Simulation summary

crystal & symmetry & system & method & remark & result & experiment \\
\hline
Mg2Sn2PAs3 & C2 & - & DFT-HSE06 & - & theoretical largest energy gap near the Fermi level 1.457 eV; theoretical energy separation between the highest filled and lowest empty states 1.457 eV & - \\
SiTe & Cmc21 & S substituting for Te, 8.33% S & HSE06+D3 & - & theoretical largest energy gap near the Fermi level 1.085 eV; theoretical energy separation between the highest filled and lowest empty states 1.085 eV & undoped SiTe (amorphous): optical gap = 1.24 eV (mobility edge to mobility edge transition, pump-probe reflectivity) \\
Ba4SbTe2Cl & I4/mmm & fluorine dopant on a chlorine site, 1 in 5 & MS0 & - & theoretical largest energy gap near the Fermi level 1.084 eV; theoretical energy separation between the highest filled and lowest empty states 1.084 eV & - \\
ordered CdSe0.625Te0.375 & Pm & neutral tellurium on the selenium site (site 2 of 5), 32-atom cell & DFT-r2SCAN & - & theoretical largest energy gap near the Fermi level 0.851 eV; theoretical energy separation between the highest filled and lowest empty states 0.851 eV & - \\
zinc hafnium tin oxide Zn4HfSnO8 & P2/m & nitrogen dopant on an oxygen site (next to 2 Sn and 2 Zn), 1 in 16 & DFT-HSE06 & doubtful & theoretical largest energy gap near the Fermi level 2.058 eV & - \\
layered LiRhO2 & R-3m & Cd substituting for Li, 1 in 13 & r2SCAN+rVV10 & doubtful: the moment doesn't fit the electron count, so bands are partly filled on this k-mesh & theoretical largest energy gap near the Fermi level 1.445 eV; theoretical energy separation between the highest filled and lowest empty states 0.000 eV & - \\
Ga2Te5 (digallium pentatelluride) & I4/m & titanium dopant on a tellurium site (4-fold site), 1 in 40 & DFT-HSE06 & - & theoretical largest energy gap near the Fermi level 1.710 eV; theoretical energy separation between the highest filled and lowest empty states 1.710 eV; total magnetic moment per cell 2 Bohr magnetons; largest local spin magnetic moment μ_spin 1.774 Bohr magnetons & Ga2Te5 (I4/m): smallest direct gap = 1.36 eV (film, optical absorption corrected for scattering) \\
Ge6S3Se2Te & Cm & antimony dopant on a selenium site (site 2 of 2), 1 in 6 & DFT-HSE06 & - & theoretical largest energy gap near the Fermi level 0.207 eV; theoretical energy separation between the highest filled and lowest empty states 0.000 eV & - \\
Li2O (dilithium oxide) & P42/mnm & sulfur dopant on an oxygen site, 1 in 8 & PBE0 & - & theoretical largest energy gap near the Fermi level 4.984 eV; theoretical energy separation between the highest filled and lowest empty states 4.984 eV & undoped Li2O (Fm-3m): optical gap = 6.6 eV (optical absorption) \\
Al3InN3P & Pm & arsenic dopant on a phosphorus site, 1 in 4 & DFT-HSE06 & - & theoretical largest energy gap near the Fermi level 0.444 eV; theoretical energy separation between the highest filled and lowest empty states 0.444 eV & - \\
magnesium chromium gallium sulfide MgCrGaS4 & Imma & - & HSEsol & - & theoretical largest energy gap near the Fermi level 1.818 eV; theoretical energy separation between the highest filled and lowest empty states 1.818 eV; largest local spin magnetic moment μ_spin 2.938 Bohr magnetons & - \\
LiInSe2 (lithium selenoindate) & I41/amd & tellurium dopant on a selenium site, 1 in 16 & GW (G0W0 from r2SCAN) & - & theoretical largest energy gap near the Fermi level 0.988 eV; theoretical energy separation between the highest filled and lowest empty states 0.988 eV & undoped LiInSe2 (orthorhombic, Pna21): band gap = 2.86 eV (direct) \\
lutetium aluminum carbide LuAl3C3 & P63/mmc & neutral lutetium vacancy, 56-atom cell & SCAN+rVV10 & - & theoretical largest energy gap near the Fermi level 0.447 eV; theoretical energy separation between the highest filled and lowest empty states 0.000 eV & - \\
yttrium scandium oxide Y3ScO6 & R-3 & hafnium dopant on an yttrium site, 1 in 12 & DFT-r2SCAN & - & theoretical largest energy gap near the Fermi level 4.021 eV; theoretical energy separation between the highest filled and lowest empty states 0.686 eV & - \\
Bi2Sb2S3Te3 & - & lead dopant on a bismuth site in a sheet, 1 in 4 & DFT (LDA) & doubtful & theoretical largest energy gap near the Fermi level 0.466 eV & - \\
Cd4Hg3Te7 & Imm2 & neutral Te-on-Hg antisite (site 2 of 3), 28-atom cell & DFT-HSE06 & - & theoretical largest energy gap near the Fermi level 0.642 eV; theoretical energy separation between the highest filled and lowest empty states 0.642 eV & - \\
YAsS & Pnma & selenium dopant on a sulfur site, 1 in 16 & DFT-HSE06 & - & theoretical largest energy gap near the Fermi level 0.316 eV; theoretical energy separation between the highest filled and lowest empty states 0.316 eV & - \\
indium gallium aluminum phosphide In3GaAl2P6 & Pm & neutral gallium on the indium site (site 2 of 3), 24-atom cell & LAK & - & theoretical largest energy gap near the Fermi level 2.256 eV; theoretical energy separation between the highest filled and lowest empty states 2.256 eV & - \\
HgCd5S3Se3 & Cm & indium dopant on a cadmium site (site 1 of 5), 1 in 15 & DFT-PBEsol & - & theoretical largest energy gap near the Fermi level 0.403 eV; theoretical energy separation between the highest filled and lowest empty states 0.000 eV & - \\
Ga7InP6As2 & Cm & - & DFT-HSE06 & - & theoretical largest energy gap near the Fermi level 1.944 eV; theoretical energy separation between the highest filled and lowest empty states 1.944 eV & - \\
HgZn3Te4 & Pmn21 & - & DFT-HSE06 & - & theoretical largest energy gap near the Fermi level 1.536 eV; theoretical energy separation between the highest filled and lowest empty states 1.536 eV & - \\
Al5In3P6As2 & Pm & lead dopant on an indium site (site 2 of 3), 1 in 6 & DFT-r2SCAN & - & theoretical largest energy gap near the Fermi level 0.480 eV; theoretical energy separation between the highest filled and lowest empty states 0.000 eV & - \\
WMo3Se6Te2 & Pm & S substituting for Te (next to 2 Mo and 1 W), 1 in 4 & rVV10 & - & theoretical largest energy gap near the Fermi level 0.760 eV; theoretical energy separation between the highest filled and lowest empty states 0.760 eV & - \\
cadmium mercury zinc sulfide Cd3Hg2ZnS6 & P3m1 & neutral cadmium vacancy (site 3 of 3), 48-atom cell & r2SCAN+SOC & - & theoretical largest energy gap near the Fermi level 0.837 eV; theoretical energy separation between the highest filled and lowest empty states 0.000 eV & - \\
Na2K2SSe & P4mm & tellurium dopant on a sulfur site, 1 in 4 & HSE12 & - & theoretical largest energy gap near the Fermi level 3.307 eV; theoretical energy separation between the highest filled and lowest empty states 3.307 eV & - \\
ordered Sn0.25Si0.25Ge0.5 & Cm & neutral germanium on the silicon site (site 2 of 4), 32-atom cell & r2SCAN0 & - & theoretical largest energy gap near the Fermi level 1.313 eV; theoretical energy separation between the highest filled and lowest empty states 1.313 eV & - \\
V2O5 & Fdd2 & N substituting for O (site 1 of 3), 10% N & r2SCAN50 & - & theoretical largest energy gap near the Fermi level 5.671 eV; theoretical energy separation between the highest filled and lowest empty states 5.671 eV; total magnetic moment per cell 1 Bohr magnetons; largest local spin magnetic moment μ_spin 0.719 Bohr magnetons & undoped V2O5 (Pmmn): optical gap = 2.31 eV (powder, diffuse reflectance) \\
wurtzite-stannite Cu2MgSiSe4 & - & - & r2SCAN+D3(BJ) & - & theoretical largest energy gap near the Fermi level 1.342 eV; theoretical energy separation between the highest filled and lowest empty states 1.342 eV & - \\
copper bismuth tungsten oxide CuBiW2O8 & P1 & - & DFT-HSE06 & - & theoretical largest energy gap near the Fermi level 2.285 eV; theoretical energy separation between the highest filled and lowest empty states 2.285 eV & band gap = 1.8 eV (powder, UV-visible absorption) \\
Rb11SrK4Zn8Ge8 & Cm & - & rev-vdW-DF2 & doubtful & theoretical largest energy gap near the Fermi level 0.249 eV & - \\
Rb2PoBr6 & Fm-3m & - & DFT-HSE06 & - & theoretical largest energy gap near the Fermi level 3.296 eV; theoretical energy separation between the highest filled and lowest empty states 3.296 eV & - \\
monoclinic lanthanum orthovanadate & - & tantalum dopant on a vanadium site, 1 in 4 & DFT-PBEsol & - & theoretical largest energy gap near the Fermi level 3.453 eV; theoretical energy separation between the highest filled and lowest empty states 3.453 eV & undoped LaVO4 (monoclinic monazite, P21/c): band gap = 3.4 eV (powder, 300 K, diffuse reflectance) \\